Simulation summary

AlSiO3 (P-31m), +1% biaxial strain in the (0001) plane by QSGW -> theoretical smallest direct gap 9.308 eV
hexagonal FHOSr (P63mc), +1.5% shear deformation between [1-100] and [11-20] by HSE06 -> theoretical smallest direct gap 6.610 eV, energy relative to the unstrained cell 0.213 meV/atom, shear stress 0.322 GPa
orthorhombic AlAs3Ga4Sb2 (Imm2) by r2SCAN0 -> theoretical smallest direct gap 1.759 eV
trigonal CdHgSe2 (P3m1) by HSE06 -> theoretical smallest direct gap 0.473 eV
Pb3CdSe2Te2 (R-3m), -0.75% biaxial strain in the (11-20) plane by B3PW91 -> theoretical smallest direct gap 1.581 eV
monoclinic As5B6Sb (Pm), biaxially strained by -2% in the (100) plane by sX-LDA -> theoretical smallest direct gap 1.305 eV
C14H12N2S4 (P-1) by LDA -> theoretical smallest direct gap 0.582 eV
monoclinic CuGaSTe (Cc), biaxially strained by -1% in the (001) plane by HSE06 -> theoretical smallest direct gap 1.748 eV, energy relative to the unstrained cell 1.195 meV/atom, mean in-plane stress, positive in tension -0.817 GPa
vacancy-ordered double perovskite Br6Cs2Te, uniaxial [001] strain of +1.5% by r2SCAN0 -> theoretical smallest direct gap 3.812 eV
CaGa2Se2Te2 (Cccm) by HISS -> theoretical smallest direct gap 2.217 eV, hole mass (harmonic mean over directions) 0.513 m_e
trigonal O6SrTa2 (P-31m), biaxially strained by +1.2% in the (10-10) plane by HSE06 -> theoretical smallest direct gap 6.026 eV, energy relative to the unstrained cell 1.829 meV/atom, mean in-plane stress, positive in tension 1.896 GPa; vs expt.: unstrained O6SrTa2 (orthorhombic, Pnma): band gap = 4.4 eV
orthorhombic Na2Se (Cmcm), fixed Ag2Se cell by HSE12s -> theoretical smallest direct gap 2.729 eV
Al2B6N5P3 (P3m1), +2% uniaxial strain along [1-100] by TM (remark: doubtful: the gap is so narrow that the bands may be crossed or inverted) -> theoretical smallest direct gap 0.745 eV
Sr2AlNbO6 (Fm-3m) by AM05 -> theoretical smallest direct gap 3.008 eV
InGaS3 (Cmc21) by GLLB-SC -> theoretical smallest direct gap 3.332 eV; vs expt.: InGaS3 (P61): band gap = 2.73 eV (imaging spectroscopic ellipsometry)
trigonal PbS7SeZn7 (P3m1) by PBEsol+D3(BJ) -> theoretical smallest direct gap 1.056 eV